Formula & Space group & System & Theory & Cell volume per atom [Å³/atom] & measured \\
\hline
Zr2S3Se & Fmm2 & at 16 GPa & HSE06+D3(BJ) & 16.0 & - \\
AgF2H & R-3m & - & DFT (LDA) & 13.0 & - \\
HfGe & Immm, #71 & - & DFT (r2SCAN) & 19.0 & - \\
La$_{2}$Ni$_{4}$ZnGa$_{3}$ & P$\bar{4}$m2, #115 & - & DFT (r2SCAN) & 17.3 & - \\
Y$_{3}$Ru$_{2}$Au & P4/mmm, #123 & - & DFT (PBEsol) & 20.0 & - \\
CrAl & P4/nmm, #129 & - & SCAN+rVV10 & 12.7 & - \\
Rb$_{2}$Sn$_{2}$PBi & P3m1, #156 & - & PBEsol+D3(BJ) & 33.2 & - \\
ordered Mg$_{0.25}$Cd$_{0.5}$Zn$_{0.25}$Te & R3m, #160 & (0001) biaxial strain, ε = -0.75% & PET-OMAD-S (machine-learned potential) & 32.1 & - \\
Pt$_{3}$Cu$_{3}$Ga$_{2}$ & Pmmm, #47 & - & DFT (r2SCAN) & 13.6 & - \\
alpha-PbO2-type SnO$_{2}$ & Pbcn, #60 & [001] axis strained uniaxially by -1.2% & rigid-ion Morse (force field) & 11.8 & unstrained SnO2 (P42/mnm): volume 11.91 Å³/atom (diffraction) \\
LaNiRhSn$_{2}$ & P4/nmm, #129 & (001) biaxial strain, ε = -3% & PET-OMat-S (machine-learned potential) & 20.7 & - \\
SrCu & R$\bar{3}$m, #166 & (0001) biaxial strain, ε = +1.5% & DFT (r2SCAN) & 31.9 & - \\